First-principles data

* HfNi6Sb in P4/mmm: DFT-PBEsol average volume per atom 12.4 Å^3/atom
* Cd9Li in P4/mmm, No. 123: DFT (r2SCAN) average volume per atom 20.9 Å^3/atom
* Ga2PSb in Pmn2_1, No. 31: DFT (r2SCAN) average volume per atom 24.2 Å^3/atom
* Na2HfCl2Br4 in C2/m, No. 12: DFT-PBEsol (remark: doubtful: two programs disagree under PBEsol) average volume per atom 29.6 Å^3/atom
* Sr2Lu2AgAuS6 in Amm2, No. 38: MS0 average volume per atom 22.3 Å^3/atom
* In2SnI4 in C2/m, No. 12: DFT-PBEsol average volume per atom 42.7 Å^3/atom
* GaScAl2N4 in Cm, No. 8: r2SCAN+rVV10 average volume per atom 9.3 Å^3/atom
* rock-salt SnSb in Fm-3m: vdW-DF2 average volume per atom 33.8 Å^3/atom; vs experiment: volume = 28.79 Å³/atom (diffraction)
* Rb2LaBiTe2S2 in P2/m, No. 10: CAM-B3LYP average volume per atom 36.1 Å^3/atom
* MgY3O in Pm-3m, No. 221: SCAN+rVV10 average volume per atom 22.3 Å^3/atom
* Lu2PdAg in P4/mmm, No. 123: hybrid DFT (HSE06) average volume per atom 21.6 Å^3/atom
* Ca2PdZn2 in C2/m, No. 12: AM05 average volume per atom 21.2 Å^3/atom
* silicon (Si) in Ia-3, No. 206: DFT (r2SCAN) average volume per atom 18.3 Å^3/atom; vs experiment: volume = 18.26 Å³/atom (diffraction)
* stannite copper zinc germanium selenide in I-42m, No. 121, -1% (001) biaxial strain: HISS average volume per atom 21.6 Å^3/atom; vs experiment: unstrained Cu2ZnGeSe4 (I-42m): volume = 21.73 Å³/atom (diffraction)
* CaSnTe2 in P4/mmm, No. 123: MS2 average volume per atom 31.8 Å^3/atom
* Heusler NbRu2Al: rMS-RPBEl average volume per atom 14.6 Å^3/atom; vs experiment: volume = 14.43 Å³/atom (diffraction)
* germanium tetrabromide (GeBr4) in I-42m, No. 121: HSE06+D3 average volume per atom 39.0 Å^3/atom; vs experiment: GeBr4 (P21/c): volume = 34.68 Å³/atom (93 K, diffraction)
* anti-CdI2-type tantalum hemicarbide, +0.8% (11-20) biaxial strain: SCAN+rVV10 average volume per atom 13.7 Å^3/atom; vs experiment: unstrained Ta2C (P-3m1): volume = 13.77 Å³/atom (293 K, diffraction)
* Sn2Pb2S2TeSe in Pm, No. 6, ε_[100] = +1.2%, uniaxial: rVV10 average volume per atom 30.1 Å^3/atom
* TiPt2Se4Te2 in P-3m1, No. 164, ε_[11-20] = +1%, uniaxial: HSE06+D3(BJ) average volume per atom 21.2 Å^3/atom
* Ge3Sn6C in R3m, at 3 GPa: DFT (r2SCAN) average volume per atom 26.2 Å^3/atom
* ZrTiSi2 in Pmn2_1, No. 31: DFT (r2SCAN) average volume per atom 16.2 Å^3/atom
* TiCr2 in Fd-3m: DFT (r2SCAN) average volume per atom 13.2 Å^3/atom; vs experiment: TiCr2 (P63/mmc): volume = 14.05 Å³/atom (diffraction)
* Ru2Ti2CN in Pm, No. 6: DFT (r2SCAN) average volume per atom 11.7 Å^3/atom
* Hg5Se2Te3 in I-4m2, No. 119: DFT (r2SCAN) average volume per atom 33.1 Å^3/atom
* Cu2In2STe3 in C2, No. 5: DFT (r2SCAN) average volume per atom 27.8 Å^3/atom
* YNiHgGe2 in I-4m2, +0.75% biaxial strain in the (001) plane: hybrid DFT (HSE06) average volume per atom 18.7 Å^3/atom
* Co5Ti in Amm2, No. 38: DFT-PBEsol average volume per atom 10.9 Å^3/atom
* AgBrCl in P2_1/m, No. 11, ε_[010] = +1%, uniaxial: HSE06+D3(BJ) average volume per atom 25.0 Å^3/atom
* InAl2P2As in I-4m2, No. 119, -4.5% (110) biaxial strain: GFN1-xTB (tight binding) average volume per atom 21.9 Å^3/atom
* La2AsTe in R-3m, No. 166, -0.5% (11-20) biaxial strain: PET-OMat-S (machine-learned potential) average volume per atom 31.6 Å^3/atom
* Pb5SSe3Te in R3m, No. 160: DFT (LDA) average volume per atom 27.5 Å^3/atom